Computed values

According to SCAN+rVV10, zinc aluminate spinel has a volume of 9.3 Å³ per atom. Measurements on it find a volume of 9.46 Å³/atom (diffraction). According to HSE12, LaTaC2 (R-3m) has a volume of 14.5 Å³ per atom. At the DFT-PBEsol level, orthorhombic Cd₅S₃Te₂ (Imm2) shows a volume of 28.1 Å³ per atom. According to DFT-PBEsol, rhombohedral K₂O₆SnTe (R3) has a volume of 15.5 Å³ per atom. At the MS0 level, FrSr2F5 (I4/mmm) shows a volume of 20.7 Å³ per atom. According to vdW-DF2, trigonal Ga₄S₃Te (P3m1) (-1.5% isotropic strain within the (0001) plane) has a volume of 26.3 Å³ per atom. At the DFT-PBEsol level, CaLaAsTe (R3m) shows a volume of 29.9 Å³ per atom. According to HISS, InGa4As2Sb3 (Imm2) (-1% biaxial strain in the (001) plane) has a volume of 26.7 Å³ per atom. According to hybrid DFT (HSE06), trigonal Hg₂Mg₂SSe₃ (P3m1) (-3% isotropic strain within the (101̄0) plane) has a volume of 26.2 Å³ per atom. According to vdW-DF-C09, tetragonal Au₄BrClK₆ (I4/mmm) has a volume of 28.2 Å³ per atom. According to rev-vdW-DF2, orthorhombic Ge₅Se₄Te (Immm) has a volume of 24.1 Å³ per atom. At the GFN1-xTB (tight binding) level, 4H-silicon carbide (P6₃mc) (-0.5% isotropic strain within the (112̄0) plane) shows a volume of 11.2 Å³ per atom. Experimentally, unstrained SiC (24-layer polytype, R3m) has a volume of 10.37 Å³/atom (diffraction). According to r2SCAN-L, trigonal Sb₂Se₆Sn₃ (P3̄1m) has a volume of 29.3 Å³ per atom. According to DFT (r2SCAN), Ni4CdSb (C2/m) has a volume of 13.4 Å³ per atom. According to optPBE-vdW, tetragonal Ir₅Ni (P4/mmm) has a volume of 14.1 Å³ per atom. According to hybrid DFT (HSE06), beta-diniobium nitride has a volume of 13.2 Å³ per atom. At the DFT (r2SCAN) level, orthorhombic zirconium germanate (Cmmm) shows a volume of 11.1 Å³ per atom. As measured, ZrGeO4 (I41/a) has a volume of 10.41 Å³/atom (diffraction). At the DFT-PBEsol level, orthorhombic AgInSSe (I2₁2₁2₁) shows a volume of 25.5 Å³ per atom. According to DFT (r2SCAN), monoclinic ClNaO₂ (C2/c) ([001] axis strained uniaxially by -0.5%) has a volume of 14.7 Å³ per atom. At the LAK level, hexagonal MoRh (P6̄m2) shows a volume of 15.2 Å³ per atom. At the hybrid DFT (HSE06) level, rhombohedral CsLaS₂ (R3̄m) shows a volume of 32.7 Å³ per atom. At the Stillinger-Weber (force field) level, CdHgSeTe (P3m1) shows a volume of 30.8 Å³ per atom. At the rev-vdW-DF2 level, trigonal Ge₂S₄Se₆Sn₃ (P3m1) (remark: doubtful: it relaxed to a cell whose proportions differ from the given one's by over 8%) shows a volume of 23.9 Å³ per atom. According to mBEEF, Ca5Mg (P-62m) has a volume of 40.5 Å³ per atom.